{"compound": "BaPdF4", "space_group": "I4/mcm", "method": "r2SCAN", "V/N [Å³/atom]": 17.3}
{"compound": "beta-thorium tetrachloride", "method": "r2SCAN+rVV10", "V/N [Å³/atom]": 27.0, "experiment": "volume 26.88 Å³/atom (diffraction)"}
{"compound": "SrPdTeO6", "space_group": "P312", "method": "r2SCAN", "V/N [Å³/atom]": 14.1}
{"compound": "CoPTe", "space_group": "Pmn21", "method": "r2SCAN", "V/N [Å³/atom]": 17.1}
{"compound": "Ca2CuFeO3S", "space_group": "P4/nmm", "method": "r2SCAN", "V/N [Å³/atom]": 13.5}
{"compound": "magnesium tetrachloroaluminate", "space_group": "C2/c", "method": "r2SCAN+rVV10", "V/N [Å³/atom]": 25.3}
{"compound": "Cs2SiS3", "space_group": "C2/m", "method": "r2SCAN+rVV10", "V/N [Å³/atom]": 32.5}
{"compound": "Ba2SrMoO6", "space_group": "C2/m", "method": "r2SCAN", "V/N [Å³/atom]": 15.8}
{"compound": "SbSeS5", "space_group": "P1", "method": "r2SCAN+rVV10", "V/N [Å³/atom]": 28.3}
{"compound": "ScGaO3", "space_group": "P63cm", "method": "r2SCAN", "V/N [Å³/atom]": 10.9}
{"compound": "ordered Ba0.75Sr0.25O", "space_group": "Cmmm", "method": "r2SCAN", "V/N [Å³/atom]": 20.3}
{"compound": "Rb2CuBr3", "space_group": "Pnma", "method": "r2SCAN+rVV10", "V/N [Å³/atom]": 31.7}